Simulation summary

Crystal & Space group & Functional & Cell volume per atom [A^3/atom] & expt. \\
\hline
Dy3CuSiS7 & P63 & r2SCAN meta-GGA & 20.0 & - \\
GdP5 & P2_1/m, No. 11 & r2SCAN meta-GGA & 20.7 & volume 20.33 Å³/atom (diffraction) \\
Sb2Te3 & P-3m1, No. 164 & r2SCAN+rVV10 & 33.4 & Sb2Te3 (R-3m): volume 31.24 Å³/atom (diffraction) \\
CrN & I41md & r2SCAN meta-GGA & 8.2 & CrN (Fm-3m): volume 8.92 Å³/atom (diffraction) \\
Na2TeO4 & Pbcn & r2SCAN meta-GGA & 13.0 & volume 13.22 Å³/atom (diffraction) \\
BBaCuNdO5 & P4bm, No. 100 & r2SCAN meta-GGA & 12.7 & - \\
BaSn2S3 & P21/m & r2SCAN+rVV10 & 26.9 & volume 26.70 Å³/atom (diffraction) \\
ScTe2 & Immm, No. 71 & r2SCAN+rVV10 & 27.0 & - \\
O6P2Pt & Pmna, No. 53 & r2SCAN meta-GGA & 13.6 & - \\
BaAg2SnSe3S & P1 & r2SCAN+rVV10 & 27.0 & - \\
Cu2HgS2Se2Sn & Fmm2, No. 42 & r2SCAN meta-GGA & 22.9 & - \\
B2CaO4 & Pbcn, No. 60 & r2SCAN meta-GGA & 11.0 & volume 10.98 Å³/atom (diffraction) \\
H7Mg3Re & P6_3/mmc, No. 194 & r2SCAN meta-GGA & 9.7 & - \\
MgO4Te & P2/c, No. 13 & r2SCAN meta-GGA & 11.0 & - \\
Ba3Nb6Si4O26 & P-62m & r2SCAN meta-GGA & 14.0 & volume 14.04 Å³/atom (diffraction) \\
Mg2N2Zn & C2/m, No. 12 & r2SCAN meta-GGA & 13.3 & - \\
serrabrancaite (MnPO4·H2O) & - & r2SCAN+U & 9.9 & volume 9.76 Å³/atom (diffraction) \\
As3Sr & C2/m, No. 12 & r2SCAN+rVV10 & 25.0 & - \\
AgF4Fe & Cmcm, No. 63 & r2SCAN+U & 13.8 & - \\
Ba6HfO8 & Fm-3m, No. 225 & r2SCAN meta-GGA & 20.8 & - \\
K2NaInP2 & Ibam & r2SCAN+rVV10 & 26.9 & volume 27.34 Å³/atom (diffraction) \\
Ca(N3)2 & Fddd & r2SCAN meta-GGA & 13.2 & - \\
F10Gd3Rb & P6_3mc, No. 186 & r2SCAN meta-GGA & 14.6 & volume 14.73 Å³/atom (293 K, diffraction) \\
EuCO3 & Pnma & r2SCAN meta-GGA & 12.8 & - \\
beta-CoO4S & - & r2SCAN+U & 11.4 & volume 11.45 Å³/atom (diffraction) \\
pyrite-type O2Sn & Pa-3, No. 205 & r2SCAN meta-GGA & 11.1 & O2Sn (P42/mnm): volume 11.92 Å³/atom (diffraction) \\
CFTh & C2/m, No. 12 & r2SCAN meta-GGA & 15.7 & - \\
AgCl3Cs2 & Pnma, No. 62 & r2SCAN+rVV10 & 33.7 & volume 34.51 Å³/atom (diffraction) \\
CaCuN & P42/mmc & r2SCAN meta-GGA & 15.1 & - \\
BaBi2O4 & C2/m, No. 12 & r2SCAN+rVV10 & 18.8 & - \\
CsPbPO4 & Pnma & r2SCAN meta-GGA & 18.3 & - \\
FeGaF6 & R-3 & r2SCAN+U & 12.1 & - \\